DFT results

crystal; symmetry; system; theory; result; measured
simple cubic antimony; -; Pm-3m starting model; PBE+D3(BJ); average volume per atom 28.7 Å3/atom; volume 31.55 Å³/atom (diffraction)
TiNbInC; P63mc; -; DFT (PBE); "density ρ 7.170 g/cm³; mean NN distance 2.369 Å; a-axis length 3.144 Å; c-axis lattice parameter 14.48 Å; average distance from the Ti site to its 3 nearest neighbors 2.122 Å"; -
SnLa2N2S2; P-6m2, No. 187; -; DFT (r2SCAN); ΔH_f -1.00 eV atom⁻¹; -
gallium selenide; -; freestanding sheet; PW91; computed bandgap energy 2.11 eV; -